Simulation summary

GGA-PBEsol run on L11 CoPt, under uniaxial strain of -4.5% in the [0001] direction finished: V/N = 12.8 Å3/atom; vs measured: unstrained CoPt (P4/mmm): volume = 13.34 Å³/atom (diffraction)
GW (G₀W₀@PBE) run on tetragonal Zr₃HfO₈ (space group P-4m2, No. 115) finished: theoretical electronic band gap = 5.69 eV
PET-OMAD-S+D3(BJ) (machine-learned potential) run on 1T-HfSe₂ (space group P-3m1, No. 164), +0.8% isotropic strain within the (0001) plane finished: minimum optical phonon frequency ω_min at the Γ point (imaginary modes negative) = 103.8 cm⁻¹
r2SCAN meta-GGA run on rhombohedral Li₂GeMoO₆ (space group R-3, No. 148), pressure: 8 GPa finished: V/N = 9.1 Å3/atom
rev-vdW-DF2 run on Mo2SeTe3 (space group P3m1) finished: directionally averaged hole effective mass (harmonic mean) = 1.768 mₑ
GGA-PBEsol run on ZrWSe2Te2 (space group P2/m) finished: minimum optical phonon frequency ω_min at the Γ point (imaginary modes negative) = 72.72 cm⁻¹
vdW-DF-cx run on GeSb₂Se₄, isolated sheet (remark: doubtful) finished: CBM depth below vacuum = 4.81 eV
LDA (VWN) run on monoclinic HfPtS₄ (space group P2/m, No. 10), (001) biaxial strain, ε∥ = +1.6%, ε⊥ = 0 finished: directionally averaged hole effective mass (harmonic mean) = 0.576 mₑ
GGA-PBEsol run on PdPtSe₂S₂, isolated sheet, uniaxial ε = +0.75% along the shortest lattice translation finished: minimum optical phonon frequency ω_min at the Γ point (imaginary modes negative) = 92.71 cm⁻¹
EAM (force field) run on tetragonal Fe₆CoPt (space group P4/mmm, No. 123), under uniaxial strain of -2% in the [110] direction finished: V/N = 11.4 Å3/atom
HSE06@PBE run on tetragonal Ba₂AlTaO₆ (space group P4/mmm, No. 123), in the Sr₂AlTaO₆ lattice finished: theoretical electronic band gap = 2.72 eV
GGA-PBEsol run on rhombohedral LaBi₂TiO₆ (space group R3, No. 146) finished: DOS near EF (about ±0.2 eV) = 0.215 states/eV per atom